Calculations on Sn2GeSi (Pmm2, orthorhombic) with DFT (PBE) (remark: doubtful) yield a near-Fermi-level density of states (DOS, window half-width ≈ 0.2 eV) of 0.079 states/eV per atom.
Calculations on BC8 tin with DFT (PBEsol) (remark: doubtful) yield a near-Fermi-level density of states (DOS, window half-width ≈ 0.2 eV) of 0.327 states/eV per atom.
With DFT (PBEsol), we obtain for HfWN2 (P-6m2, hexagonal) (+2.4% biaxial strain in the (0001) plane, other dimensions held) a near-Fermi-level density of states (DOS, window half-width ≈ 0.2 eV) of 0.343 states/eV per atom and a mean Fermi speed of 2.686 10⁵ m/s.
With r2SCAN+rVV10, we obtain for SrZrPt2Bi2 (R3m, rhombohedral) (+2.25% biaxial strain in the (0001) plane, other dimensions held) a near-Fermi-level density of states (DOS, window half-width ≈ 0.2 eV) of 0.100 states/eV per atom.
Calculations on Mo2GeSi3 (Amm2, orthorhombic) with DFT (r2SCAN) yield a near-Fermi-level density of states (DOS, window half-width ≈ 0.2 eV) of 0.073 states/eV per atom.
With DFT (PBEsol), we obtain for ScBiFe2O6 (R3, rhombohedral) (+4.5% biaxial strain in the (0001) plane) (remark: doubtful: the run may have ended in a false, metastable or unconverged electronic or spin state) a near-Fermi-level density of states (DOS, window half-width ≈ 0.2 eV) of 0.527 states/eV per atom, a spin polarisation in the vicinity of the Fermi level of -31.31 %, a maximum spin magnetic moment on a single atom of 3.764 μB, an E_strain of 50.22 meV/atom and an average in-plane stress (tensile positive) of 7.814 GPa.
With DFT (r2SCAN), we obtain for MoAg (Cmmm, orthorhombic) a near-Fermi-level density of states (DOS, window half-width ≈ 0.2 eV) of 0.639 states/eV per atom and a mean Fermi speed of 6.107 10⁵ m/s.
With DFT (PBEsol), we obtain for HfZr2NbN4 (Cmmm, orthorhombic) (+1.5% biaxial strain in the (001) plane) a near-Fermi-level density of states (DOS, window half-width ≈ 0.2 eV) of 0.363 states/eV per atom, an E_strain of 8.265 meV/atom and an average in-plane stress (tensile positive) of 7.865 GPa.
With DFT (r2SCAN), we obtain for kappa-carbide Fe3AlC (-0.75% biaxial strain in the (110) plane) a near-Fermi-level density of states (DOS, window half-width ≈ 0.2 eV) of 0.679 states/eV per atom, a spin polarisation in the vicinity of the Fermi level of 25.48 % and a maximum spin magnetic moment on a single atom of 1.670 μB.
Experimentally, unstrained Fe (Im-3m) has an ordered moment of 2.2 μB (for Fe, neutron scattering). Calculations on alpha-iron (+1.2% uniaxial strain along [001]) with DFT (PBE) yield a near-Fermi-level density of states (DOS, window half-width ≈ 0.2 eV) of 0.932 states/eV per atom, a mean Fermi speed of 4.190 10⁵ m/s, a spin polarisation in the vicinity of the Fermi level of 45.87 % and a maximum spin magnetic moment on a single atom of 2.142 μB.
Calculations on Pd6GeSi2 (P-62m, hexagonal) (+1% uniaxial strain along [11-20]) with DFT (LDA) yield a near-Fermi-level density of states (DOS, window half-width ≈ 0.2 eV) of 0.229 states/eV per atom.
With DFT (r2SCAN), we obtain for CaYAl8 (Cmmm, orthorhombic) (+1.2% uniaxial strain along [010]) a near-Fermi-level density of states (DOS, window half-width ≈ 0.2 eV) of 0.506 states/eV per atom.
With DFT (PBE), we obtain for CoPdNi2Ge4 (Pm, monoclinic) (-3.6% biaxial strain in the (001) plane) a near-Fermi-level density of states (DOS, window half-width ≈ 0.2 eV) of 0.341 states/eV per atom.
Calculations on Si3GeSn2 (Cm) with RPBE yield a near-Fermi-level density of states (DOS, window half-width ≈ 0.2 eV) of 0.076 states/eV per atom.
With LAK, we obtain for TiTa3Mo4 (Cmm2, orthorhombic) a near-Fermi-level density of states (DOS, window half-width ≈ 0.2 eV) of 0.893 states/eV per atom.
With AM05, we obtain for PtPdSi2 (Pmc2_1, orthorhombic) (+3% biaxial strain in the (001) plane) a near-Fermi-level density of states (DOS, window half-width ≈ 0.2 eV) of 0.276 states/eV per atom.
With DFT (PBE), we obtain for Cu3Zn (Pm-3m, cubic) (remark: doubtful) a near-Fermi-level density of states (DOS, window half-width ≈ 0.2 eV) of 0.289 states/eV per atom.
Calculations on TaReS2Te2 (P3m1) with PBE+D3(BJ) yield a near-Fermi-level density of states (DOS, window half-width ≈ 0.2 eV) of 0.877 states/eV per atom.
Calculations on Ni4GeSi (P-6m2) with DFT (PBEsol) yield a near-Fermi-level density of states (DOS, window half-width ≈ 0.2 eV) of 0.613 states/eV per atom.
With DFT (PBEsol), we obtain for Ta2Nb3N5 (P-6m2, hexagonal) (+0.8% biaxial strain in the (0001) plane) (remark: doubtful) a near-Fermi-level density of states (DOS, window half-width ≈ 0.2 eV) of 0.085 states/eV per atom.
Calculations on Pt2NiCd (C2/m, monoclinic) with DFT (LDA) yield a near-Fermi-level density of states (DOS, window half-width ≈ 0.2 eV) of 0.968 states/eV per atom and a mean Fermi speed of 3.364 10⁵ m/s.
With DFT (r2SCAN), we obtain for NbWCN (Pmm2, orthorhombic) a near-Fermi-level density of states (DOS, window half-width ≈ 0.2 eV) of 0.105 states/eV per atom.
With LAK, we obtain for VSi (Pnma, orthorhombic) a near-Fermi-level density of states (DOS, window half-width ≈ 0.2 eV) of 0.722 states/eV per atom.
With DFT (PBE), we obtain for RuCo (P3m1, trigonal) a near-Fermi-level density of states (DOS, window half-width ≈ 0.2 eV) of 1.086 states/eV per atom, a spin polarisation in the vicinity of the Fermi level of -2.56 % and a maximum spin magnetic moment on a single atom of 1.407 μB.